{"formula": "monoclinic Ag4SrBa3S6", "sg": "No. 8", "case": "same cell size and shape as Ba3SrAg4Se6", "xc": "HSE06", "remark": "without LO-TO splitting", "highest phonon wavenumber at q = 0 (without LO–TO splitting) [cm^-1]": 234}
{"formula": "gray As", "sg": "R-3m", "case": "-1% uniaxial strain along [11-20]", "xc": "r2SCAN+D3(BJ)", "remark": "without LO-TO splitting", "highest phonon wavenumber at q = 0 (without LO–TO splitting) [cm^-1]": 262, "experiment": "unstrained As (R-3m): highest zone-centre phonon 257 cm⁻¹ (A1g mode, crystalline As, Raman spectroscopy)"}
{"formula": "monoclinic AcK2SbTe4", "sg": "No. 10", "xc": "r2SCAN", "remark": "without LO-TO splitting", "highest phonon wavenumber at q = 0 (without LO–TO splitting) [cm^-1]": 139}
{"formula": "tetragonal SnGeSi6", "sg": "No. 111", "xc": "PBEsol", "remark": "without LO-TO splitting", "highest phonon wavenumber at q = 0 (without LO–TO splitting) [cm^-1]": 464}
{"formula": "tetragonal CuCdOS", "sg": "No. 129", "case": "under biaxial strain of +1.5% in the (100) plane, other dimensions fixed", "xc": "HSE06", "remark": "without LO-TO splitting", "highest phonon wavenumber at q = 0 (without LO–TO splitting) [cm^-1]": 615}
{"formula": "Ga5PAs4", "sg": "I-4m2", "xc": "HSE06", "remark": "without LO-TO splitting", "highest phonon wavenumber at q = 0 (without LO–TO splitting) [cm^-1]": 361}
{"formula": "hexagonal PdTiSi", "sg": "No. 186", "xc": "HSE06", "remark": "without LO-TO splitting", "highest phonon wavenumber at q = 0 (without LO–TO splitting) [cm^-1]": 342}
{"formula": "monoclinic Ca2SbN3", "sg": "No. 15", "xc": "HSE06", "remark": "without LO-TO splitting", "highest phonon wavenumber at q = 0 (without LO–TO splitting) [cm^-1]": 681}
{"formula": "monoclinic VScO4", "sg": "No. 13", "xc": "PBEsol", "remark": "without LO-TO splitting", "highest phonon wavenumber at q = 0 (without LO–TO splitting) [cm^-1]": 847, "experiment": "VScO4 (I41/a): highest zone-centre phonon 826.1 cm⁻¹ (powder, Raman)"}
{"formula": "Zr2Mo3Ir", "sg": "R-3m", "case": "+3% shear strain between [11-20] and [1-100]", "xc": "r2SCAN", "remark": "without LO-TO splitting", "highest phonon wavenumber at q = 0 (without LO–TO splitting) [cm^-1]": 297}
{"formula": "rhombohedral CsN3", "sg": "No. 166", "xc": "WC", "remark": "without LO-TO splitting", "highest phonon wavenumber at q = 0 (without LO–TO splitting) [cm^-1]": 2034, "experiment": "CsN3 (I4/mcm): highest zone-centre phonon 2022 cm⁻¹ (azide antisymmetric stretch (nu3), infrared active)"}
{"formula": "monoclinic ScLaNa2SeS3", "sg": "No. 6", "case": "under biaxial strain of +2% in the (010) plane", "xc": "PBEsol", "remark": "without LO-TO splitting", "highest phonon wavenumber at q = 0 (without LO–TO splitting) [cm^-1]": 268}
{"formula": "orthorhombic AlIn4P4Sb", "sg": "No. 44", "case": "uniaxial strain ε = +0.75% along [010]", "xc": "PET-OMAD-S (machine-learned potential)", "remark": "without LO-TO splitting", "highest phonon wavenumber at q = 0 (without LO–TO splitting) [cm^-1]": 386}
{"formula": "Mg2HgZn2S5", "sg": "R3m", "case": "on the lattice of Mg2HgZn2Se5", "xc": "r2SCAN", "remark": "without LO-TO splitting", "highest phonon wavenumber at q = 0 (without LO–TO splitting) [cm^-1]": 331}
{"formula": "TaRh2Zn", "sg": "P4/mmm", "xc": "PET-MAD-S 1.6 (machine-learned potential)", "remark": "without LO-TO splitting", "highest phonon wavenumber at q = 0 (without LO–TO splitting) [cm^-1]": 208}
{"formula": "SrCd3O4", "sg": "Pm-3m", "case": "on the lattice of Cd3HgO4", "xc": "PET-MAD-S 1.6 (machine-learned potential)", "remark": "without LO-TO splitting", "highest phonon wavenumber at q = 0 (without LO–TO splitting) [cm^-1]": 480}
{"formula": "rhombohedral FeBiO3", "sg": "No. 161", "case": "under biaxial strain of -3% in the (0001) plane", "xc": "MACE-MPA-0 (machine-learned potential)", "remark": "without LO-TO splitting", "highest phonon wavenumber at q = 0 (without LO–TO splitting) [cm^-1]": 477, "experiment": "unstrained FeBiO3 (rhombohedral R3c): highest zone-centre phonon 525 cm⁻¹ (bulk sample, E mode, Raman spectroscopy)"}
{"formula": "rhombohedral AlGaNP", "sg": "No. 160", "xc": "r2SCAN", "remark": "without LO-TO splitting", "highest phonon wavenumber at q = 0 (without LO–TO splitting) [cm^-1]": 684}
{"formula": "Al2B", "sg": "P-3m1", "case": "on the lattice of Al2C", "xc": "rVV10", "remark": "without LO-TO splitting", "highest phonon wavenumber at q = 0 (without LO–TO splitting) [cm^-1]": 620}
{"formula": "rhombohedral PbMgF6", "sg": "No. 148", "xc": "r2SCAN", "remark": "without LO-TO splitting", "highest phonon wavenumber at q = 0 (without LO–TO splitting) [cm^-1]": 523}
{"formula": "tetragonal Cd4ZnS4Te", "sg": "No. 82", "xc": "PBEsol", "remark": "without LO-TO splitting", "highest phonon wavenumber at q = 0 (without LO–TO splitting) [cm^-1]": 295}
{"formula": "tetragonal ZnCu3Ag2", "sg": "No. 123", "xc": "optB88-vdW", "remark": "without LO-TO splitting", "highest phonon wavenumber at q = 0 (without LO–TO splitting) [cm^-1]": 190}
{"formula": "orthorhombic AlInPAs", "sg": "No. 25", "xc": "PET-MAD-S 1.6 (machine-learned potential)", "remark": "without LO-TO splitting", "highest phonon wavenumber at q = 0 (without LO–TO splitting) [cm^-1]": 417}
{"formula": "hexagonal YSH", "sg": "No. 194", "xc": "PET-OMat-S (machine-learned potential)", "remark": "without LO-TO splitting", "highest phonon wavenumber at q = 0 (without LO–TO splitting) [cm^-1]": 1165}
{"formula": "cubic ZrZn6O8", "sg": "No. 225", "xc": "rigid-ion Morse (force field)", "remark": "without LO-TO splitting", "highest phonon wavenumber at q = 0 (without LO–TO splitting) [cm^-1]": 914}
{"formula": "Sr2Au2ZnSi5", "sg": "Amm2", "case": "-0.5% uniaxial strain along [100]", "xc": "PBEsol", "remark": "without LO-TO splitting", "highest phonon wavenumber at q = 0 (without LO–TO splitting) [cm^-1]": 350}
{"formula": "K2CdSnS4", "sg": "I-42m", "case": "at 4.5 GPa", "xc": "PBEsol", "remark": "without LO-TO splitting", "highest phonon wavenumber at q = 0 (without LO–TO splitting) [cm^-1]": 364}
{"formula": "orthorhombic TlRb2PO4", "sg": "No. 44", "xc": "r2SCAN+D3(BJ)-ATM", "remark": "without LO-TO splitting", "highest phonon wavenumber at q = 0 (without LO–TO splitting) [cm^-1]": 1020}
{"formula": "orthorhombic SbO2At", "sg": "No. 63", "xc": "rVV10", "remark": "without LO-TO splitting", "highest phonon wavenumber at q = 0 (without LO–TO splitting) [cm^-1]": 603}
{"formula": "monoclinic Sn2HfSe6", "sg": "No. 12", "xc": "rVV10", "remark": "without LO-TO splitting", "highest phonon wavenumber at q = 0 (without LO–TO splitting) [cm^-1]": 216}
{"formula": "monoclinic Ti4Sc2C3", "sg": "No. 12", "case": "same cell size and shape as Zr4Sc2C3", "xc": "HSE06", "remark": "without LO-TO splitting", "highest phonon wavenumber at q = 0 (without LO–TO splitting) [cm^-1]": 540}
{"formula": "rhombohedral Ru3WC4", "sg": "No. 160", "xc": "SevenNet-l3i5 (machine-learned potential)", "remark": "without LO-TO splitting", "highest phonon wavenumber at q = 0 (without LO–TO splitting) [cm^-1]": 610}